SrGa2Sn2 (I4/mmm) was studied in DFT (r2SCAN), where its E_form equals -0.31 eV atom⁻¹.
Na2Si2O5 (Ccc2) was studied in DFT (r2SCAN), where its clamped-ion permittivity ε_∞ computed with the r2SCAN functional equals 2.24.
CaRh2O4 (Pnma) was studied in DFT (r2SCAN), where its E_form equals -1.66 eV atom⁻¹.
K3AlAs2O6 (P-3m1) was studied in DFT (r2SCAN), where its highest Γ-point phonon frequency without LO–TO splitting equals 852 1/cm, its dominant Raman peak position (120–400 cm⁻¹ window) equals 385 1/cm, its Raman efficiency of the most intense line between 120 and 400 cm⁻¹ equals 61.6 10⁻⁹ per cm and steradian, its total Raman scattering efficiency in the 120–400 cm⁻¹ range (excluding LO modes) equals 114.0 10⁻⁹ per cm and steradian and its area of the most intense Raman band in the 120–400 cm⁻¹ range as a percentage of the full-spectrum area equals 22 %.
Within r2SCAN, of the electrons alone, at long wavelengths, N-niobia is found to have an optical index n of 2.210 and a Δn of 0.129. Experiment gives Nb2O5 (B, C2/c) a refractive index of 2.64 (at 632.8 nm).
BaMgRh2H4 (P4/mmm) was studied in r2SCAN+rVV10, where its E_form equals -0.42 eV atom⁻¹.
MoCoP2 (P63/mmc) was studied in DFT (r2SCAN), where its electrical resistivity due to phonon scattering at 300 K in the direction of highest conductivity, calculated with r²SCAN equals 22.42 μΩ-cm.
TlAlSe2 (I4/mcm) was studied in r2SCAN+rVV10, where its density ρ equals 6.25 g/cm^3 and its energy of cohesion equals 3.75 eV atom⁻¹.
Ta4NiBe (P4/mcc) was studied in DFT (r2SCAN), where its √⟨v_F²⟩ equals 2.79 10⁵ m/s.
Ti3InB (Pm-3m) was studied in DFT-PBEsol, where its electrical resistivity at 300 K equals 51.5 μΩ-cm.
BaHg (Pm-3m) was studied in r2SCAN+rVV10, where its smallest eigenvalue of the plasma frequency tensor equals 5.13 eV, its α_sol (flat surface) equals 33 %, its −Re(ε)/Im(ε) at a wavelength of 555 nm equals 0.66, its R(555 nm) equals 60 %, its T_vis (daylight, 10 nm thick film) equals 36 % and its polarization contrast in reflectance at 555 nm equals 0 points.
K2Li2Be3F10 (P21212) was studied in r2SCAN+rVV10, where its net magnetic moment μ equals 0.00 μB/atom.
Within DFT (r2SCAN), BaSbO3 (Fm-3m) is found to have a computed direct band gap of 2.11 eV. Experimentally, BaSbO3 (Fm-3m) has a smallest direct gap of 2.54 eV (breathing-distorted cubic perovskite, powder, 300 K, diffuse reflectance spectroscopy).
Na11Ni4Ga2Al (P-4m2) was studied in r2SCAN+rVV10, where its density ρ equals 2.20 g/cm^3, its E_hull (compound itself excluded from the hull) equals 73 meV/atom, its energy of cohesion equals 2.44 eV atom⁻¹ and its density of states at the Fermi energy equals 0.50 per eV per atom.
Within hybrid DFT (HSE06), NaAcS2 (R-3m) is found to have a computed energy gap of 3.69 eV.
Within DFT (r2SCAN), WO3 (tungstic oxide) (P212121) is found to have a net magnetic moment μ of 0.00 μB/atom.
HfTa4W (P4/mmm) was studied in r2SCAN+rVV10, where its density ρ equals 16.63 g/cm^3, its E_hull (compound itself excluded from the hull) equals 94 meV/atom, its energy of cohesion equals 8.02 eV atom⁻¹ and its density of states at the Fermi energy equals 1.27 per eV per atom.
Within DFT (r2SCAN), Na3AsS3 (P213) (remark: without LO-TO splitting) is found to have a maximum zone-center phonon frequency (no LO-TO splitting) of 374 1/cm.
CsAuF4 (cesium tetrafluoroaurate) (I-4m2) was studied in at 0 K, r2SCAN, where its largest clamped electro-optic coefficient equals 3.41 pm/V, its maximum n³r (clamped) equals 9.8 pm/V and its maximum clamped electro-optic figure of merit n³r/ε (ε along the field) equals 3.09 pm/V.
Within r2SCAN+rVV10, GaTeCl (Pnma) is found to have a net magnetic moment μ of 0.00 μB/atom.
Within r2SCAN+rVV10, monoclinic yttrium oxytungstate is found to have an E_form of -3.38 eV atom⁻¹. Experiment gives it a formation enthalpy of -2929 kJ/mol.
CaNiF6 (R-3m) (temperature: 300) was studied in PET-OMat, anharmonic (SCPH) (on a structure that the potential relaxed and DFT didn't), where its lowest static phonon frequency in the supercell at 300 K (SCPH, machine-learned potential) equals -30 1/cm, its static-limit frequency of the lowest-lying mode that doubles the unit cell, from SCPH at 300 K with a machine-learned force field equals 26 1/cm and its SCPH anharmonicity score at 300 K computed with a machine-learned interatomic potential equals 0.29.
AlAsO4 (P3121) was studied in DFT (r2SCAN), where its density ρ equals 3.34 g/cm^3, its E_hull (compound itself excluded from the hull) equals -91 meV/atom and its energy of cohesion equals 5.15 eV atom⁻¹. In experiments on it, the density is 3.32 g/cm³ (alarsite).
Within DFT (r2SCAN), PbBO2F (P21) is found to have a density ρ of 6.14 g/cm^3, an E_hull (compound itself excluded from the hull) of 53 meV/atom and an energy of cohesion of 5.42 eV atom⁻¹.